DFT results

Task: estimate the PBEsol result for AsMgPd (F4̄3m).
Answer: e-ph-limited resistivity at room temperature, minimised over current direction 20.17 micro-ohm cm, resistivity anisotropy ρ_max/ρ_min 1.00, phonon-limited electrical resistivity at 77 K from the Ziman formula 3.82 micro-ohm cm, relative temperature coefficient of the electron-phonon resistivity, d(ln ρ)/dT, at room temperature 0.35 % per K, τ_Drude(300 K) 7.0 fs and DFT-PBEsol intraband plasma frequency 5.88 eV

Task: estimate the PBEsol result for AlGaYb (P3̄m1).
Answer: e-ph-limited resistivity at room temperature, minimised over current direction 13.75 micro-ohm cm, resistivity anisotropy ρ_max/ρ_min 2.80, phonon-limited electrical resistivity at 77 K from the Ziman formula 2.68 micro-ohm cm, relative temperature coefficient of the electron-phonon resistivity, d(ln ρ)/dT, at room temperature 0.368 % per K, τ_Drude(300 K) 50.2 fs and DFT-PBEsol intraband plasma frequency 2.36 eV

Task: estimate the PBEsol result for InNi₃S₂Sn (R3̄m).
Answer: e-ph-limited resistivity at room temperature, minimised over current direction 21.09 micro-ohm cm, resistivity anisotropy ρ_max/ρ_min 2.66, phonon-limited electrical resistivity at 77 K from the Ziman formula 4.17 micro-ohm cm, relative temperature coefficient of the electron-phonon resistivity, d(ln ρ)/dT, at room temperature 0.37 % per K, τ_Drude(300 K) 13.3 fs and DFT-PBEsol intraband plasma frequency 3.72 eV

Task: estimate the PBEsol result for KP₂Rh₂ (I4/mmm).
Answer: e-ph-limited resistivity at room temperature, minimised over current direction 13.70 micro-ohm cm, resistivity anisotropy ρ_max/ρ_min 10.74, phonon-limited electrical resistivity at 77 K from the Ziman formula 2.40 micro-ohm cm, relative temperature coefficient of the electron-phonon resistivity, d(ln ρ)/dT, at room temperature 0.39 % per K, τ_Drude(300 K) 20.3 fs and DFT-PBEsol intraband plasma frequency 3.50 eV

Q: What does PBEsol give for BCaHRu (P4/nmm)?
A: The e-ph-limited resistivity at room temperature, minimised over current direction is 40.05 micro-ohm cm, the resistivity anisotropy ρ_max/ρ_min is 7.47, the phonon-limited electrical resistivity at 77 K from the Ziman formula is 6.93 micro-ohm cm, the relative temperature coefficient of the electron-phonon resistivity, d(ln ρ)/dT, at room temperature is 0.41 % per K, the τ_Drude(300 K) is 16.5 fs and the DFT-PBEsol intraband plasma frequency is 2.30 eV.

Q: What does PBEsol give for CsNi3HgS2 (R-3m)?
A: The e-ph-limited resistivity at room temperature, minimised over current direction is 7.12 micro-ohm cm, the resistivity anisotropy ρ_max/ρ_min is 578.99, the phonon-limited electrical resistivity at 77 K from the Ziman formula is 1.73 micro-ohm cm, the relative temperature coefficient of the electron-phonon resistivity, d(ln ρ)/dT, at room temperature is 0.37 % per K, the τ_Drude(300 K) is 52.4 fs and the DFT-PBEsol intraband plasma frequency is 2.96 eV.

Task: estimate the r2SCAN result for LaCuSn (P63/mmc).
Answer: e-ph-limited resistivity at room temperature, minimised over current direction 25.18 micro-ohm cm, resistivity anisotropy ρ_max/ρ_min 3.88, phonon-limited resistivity at 77 K from the Ziman formula (r2SCAN) 6.52 micro-ohm cm, phonon-limited (1/ρ)(dρ/dT) at room temperature from r2SCAN 0.348 % per K, Drude relaxation time at room temperature (r2SCAN) 36.2 fs and Drude plasma frequency calculated with r2SCAN 2.01 eV

Q: What does r2SCAN give for ISiY₂ (P6₃/mmc)?
A: The e-ph-limited resistivity at room temperature, minimised over current direction is 25.42 micro-ohm cm, the resistivity anisotropy ρ_max/ρ_min is 16.29, the phonon-limited resistivity at 77 K from the Ziman formula (r2SCAN) is 6.34 micro-ohm cm, the phonon-limited (1/ρ)(dρ/dT) at room temperature from r2SCAN is 0.36 % per K, the Drude relaxation time at room temperature (r2SCAN) is 13.5 fs and the Drude plasma frequency calculated with r2SCAN is 3.13 eV.

Q: What does PBEsol give for NbBC (Cmcm)?
A: The e-ph-limited resistivity at room temperature, minimised over current direction is 9.39 micro-ohm cm, the resistivity anisotropy ρ_max/ρ_min is 13.11, the phonon-limited electrical resistivity at 77 K from the Ziman formula is 1.39 micro-ohm cm, the relative temperature coefficient of the electron-phonon resistivity, d(ln ρ)/dT, at room temperature is 0.43 % per K, the τ_Drude(300 K) is 8.0 fs and the DFT-PBEsol intraband plasma frequency is 6.37 eV.

Q: What does PBEsol give for L10 PtZn?
A: The e-ph-limited resistivity at room temperature, minimised over current direction is 2.39 micro-ohm cm, the resistivity anisotropy ρ_max/ρ_min is 1.50, the phonon-limited electrical resistivity at 77 K from the Ziman formula is 0.58 micro-ohm cm, the relative temperature coefficient of the electron-phonon resistivity, d(ln ρ)/dT, at room temperature is 0.35 % per K, the τ_Drude(300 K) is 28.4 fs and the DFT-PBEsol intraband plasma frequency is 7.49 eV.

Q: What does r2SCAN give for SbTeTh (P4/nmm)?
A: The e-ph-limited resistivity at room temperature, minimised over current direction is 20.80 micro-ohm cm.

Task: estimate the PBEsol result for CuSiY (P6₃/mmc).
Answer: e-ph-limited resistivity at room temperature, minimised over current direction 30.51 micro-ohm cm, resistivity anisotropy ρ_max/ρ_min 2.56, phonon-limited electrical resistivity at 77 K from the Ziman formula 5.45 micro-ohm cm, relative temperature coefficient of the electron-phonon resistivity, d(ln ρ)/dT, at room temperature 0.37 % per K, τ_Drude(300 K) 12.7 fs and DFT-PBEsol intraband plasma frequency 3.17 eV

Q: What does r2SCAN give for Ge₂IrSr (Cmcm)?
A: The e-ph-limited resistivity at room temperature, minimised over current direction is 25.16 micro-ohm cm, the resistivity anisotropy ρ_max/ρ_min is 3.29, the phonon-limited resistivity at 77 K from the Ziman formula (r2SCAN) is 7.46 micro-ohm cm, the phonon-limited (1/ρ)(dρ/dT) at room temperature from r2SCAN is 0.349 % per K, the Drude relaxation time at room temperature (r2SCAN) is 6.4 fs and the Drude plasma frequency calculated with r2SCAN is 4.45 eV.

Task: estimate the PBEsol result for Al₂Ge₂La (P3̄m1).
Answer: e-ph-limited resistivity at room temperature, minimised over current direction 15.90 micro-ohm cm, resistivity anisotropy ρ_max/ρ_min 5.27, phonon-limited electrical resistivity at 77 K from the Ziman formula 3.60 micro-ohm cm, relative temperature coefficient of the electron-phonon resistivity, d(ln ρ)/dT, at room temperature 0.36 % per K, τ_Drude(300 K) 11.6 fs and DFT-PBEsol intraband plasma frequency 4.40 eV

Q: What does PBEsol give for BePd₂ (I4/mmm)?
A: The e-ph-limited resistivity at room temperature, minimised over current direction is 3.03 micro-ohm cm, the resistivity anisotropy ρ_max/ρ_min is 1.75, the phonon-limited electrical resistivity at 77 K from the Ziman formula is 0.48 micro-ohm cm, the relative temperature coefficient of the electron-phonon resistivity, d(ln ρ)/dT, at room temperature is 0.39 % per K, the τ_Drude(300 K) is 28.1 fs and the DFT-PBEsol intraband plasma frequency is 7.02 eV.

Q: What does PBEsol give for B₄TaTi₂ (Pmm2)?
A: The e-ph-limited resistivity at room temperature, minimised over current direction is 8.18 micro-ohm cm, the resistivity anisotropy ρ_max/ρ_min is 1.50, the phonon-limited electrical resistivity at 77 K from the Ziman formula is 0.46 micro-ohm cm, the relative temperature coefficient of the electron-phonon resistivity, d(ln ρ)/dT, at room temperature is 0.512 % per K, the τ_Drude(300 K) is 31.1 fs and the DFT-PBEsol intraband plasma frequency is 4.05 eV.

Q: What does PBEsol give for Al₂RhRu (Fm3̄m)?
A: The e-ph-limited resistivity at room temperature, minimised over current direction is 2.84 micro-ohm cm, the resistivity anisotropy ρ_max/ρ_min is 1.00, the phonon-limited electrical resistivity at 77 K from the Ziman formula is 0.30 micro-ohm cm, the relative temperature coefficient of the electron-phonon resistivity, d(ln ρ)/dT, at room temperature is 0.39 % per K, the τ_Drude(300 K) is 43.5 fs and the DFT-PBEsol intraband plasma frequency is 6.29 eV.

Task: estimate the r2SCAN result for cubic O₃Re (Pm3̄m).
Answer: e-ph-limited resistivity at room temperature, minimised over current direction 5.96 micro-ohm cm, resistivity anisotropy ρ_max/ρ_min 1.00, phonon-limited resistivity at 77 K from the Ziman formula (r2SCAN) 0.34 micro-ohm cm, phonon-limited (1/ρ)(dρ/dT) at room temperature from r2SCAN 0.56 % per K, Drude relaxation time at room temperature (r2SCAN) 23.8 fs and Drude plasma frequency calculated with r2SCAN 5.88 eV
In the lab, O3Re (Pm-3m) shows a plasma energy of 5.5 eV (by Drude analysis of optical data, on a bulk sample).

Q: What does PBEsol give for Al₂Ga₂Na (I4/mmm)?
A: The e-ph-limited resistivity at room temperature, minimised over current direction is 7.43 micro-ohm cm, the resistivity anisotropy ρ_max/ρ_min is 3.84, the phonon-limited electrical resistivity at 77 K from the Ziman formula is 1.42 micro-ohm cm, the relative temperature coefficient of the electron-phonon resistivity, d(ln ρ)/dT, at room temperature is 0.37 % per K, the τ_Drude(300 K) is 17.8 fs and the DFT-PBEsol intraband plasma frequency is 5.27 eV.

Q: What does PBEsol give for LaNi₂P₂ (I4/mmm)?
A: The e-ph-limited resistivity at room temperature, minimised over current direction is 17.28 micro-ohm cm, the resistivity anisotropy ρ_max/ρ_min is 1.64 and the electrical resistivity of a square nanowire 8 nm wide at room temperature is 30.5 micro-ohm cm.

Q: What does PBEsol give for HfOTi (P3m1)?
A: The e-ph-limited resistivity at room temperature, minimised over current direction is 13.37 micro-ohm cm, the resistivity anisotropy ρ_max/ρ_min is 2.55, the phonon-limited electrical resistivity at 77 K from the Ziman formula is 2.15 micro-ohm cm, the relative temperature coefficient of the electron-phonon resistivity, d(ln ρ)/dT, at room temperature is 0.41 % per K, the τ_Drude(300 K) is 14.2 fs and the DFT-PBEsol intraband plasma frequency is 3.92 eV.

Q: What does PBEsol give for HSTh (P4/nmm)?
A: The e-ph-limited resistivity at room temperature, minimised over current direction is 23.91 micro-ohm cm, the resistivity anisotropy ρ_max/ρ_min is 1.86, the phonon-limited electrical resistivity at 77 K from the Ziman formula is 5.52 micro-ohm cm, the relative temperature coefficient of the electron-phonon resistivity, d(ln ρ)/dT, at room temperature is 0.37 % per K, the τ_Drude(300 K) is 7.8 fs and the DFT-PBEsol intraband plasma frequency is 4.72 eV.

Task: estimate the PBEsol result for SrPd2Ag3 (Cmmm).
Answer: e-ph-limited resistivity at room temperature, minimised over current direction 5.06 micro-ohm cm, resistivity anisotropy ρ_max/ρ_min 1.93, phonon-limited electrical resistivity at 77 K from the Ziman formula 1.53 micro-ohm cm, relative temperature coefficient of the electron-phonon resistivity, d(ln ρ)/dT, at room temperature 0.345 % per K, τ_Drude(300 K) 28.2 fs and DFT-PBEsol intraband plasma frequency 4.84 eV

Task: estimate the PBEsol result for HfNTi (Cmmm).
Answer: e-ph-limited resistivity at room temperature, minimised over current direction 14.95 micro-ohm cm, resistivity anisotropy ρ_max/ρ_min 3.01, phonon-limited electrical resistivity at 77 K from the Ziman formula 2.67 micro-ohm cm, relative temperature coefficient of the electron-phonon resistivity, d(ln ρ)/dT, at room temperature 0.42 % per K, τ_Drude(300 K) 12.8 fs and DFT-PBEsol intraband plasma frequency 3.78 eV